Computed values

[PET-OMAD-S (machine-learned potential)] KBiO2 [C2/c]: average volume per atom = 18.7 A^3/atom [experimental value: volume 18.92 Å³/atom (diffraction)]
[r2SCAN+D3(BJ)-ATM] ZnN6 [P21/c], (001) in-plane biaxial strain of +2%: average volume per atom = 13.8 A^3/atom
[r2SCAN+SOC] LuPt2Al3 [P6/mmm]: average volume per atom = 17.0 A^3/atom
[r2SCAN+D3(BJ)] Pt3S4Se2 [C2/m]: average volume per atom = 19.6 A^3/atom
[GGA-PBEsol] CsRbAuBi [Ama2]: average volume per atom = 40.4 A^3/atom
[r2SCAN+D3(BJ)] rutile-type RuO2: average volume per atom = 10.3 A^3/atom [experimental value: volume 10.45 Å³/atom (diffraction)]
[r²SCAN] GeSn9 [R3m], (0001) in-plane biaxial strain of -1.5%: average volume per atom = 33.3 A^3/atom
[LDA] NiZnAs [F-43m]: average volume per atom = 14.2 A^3/atom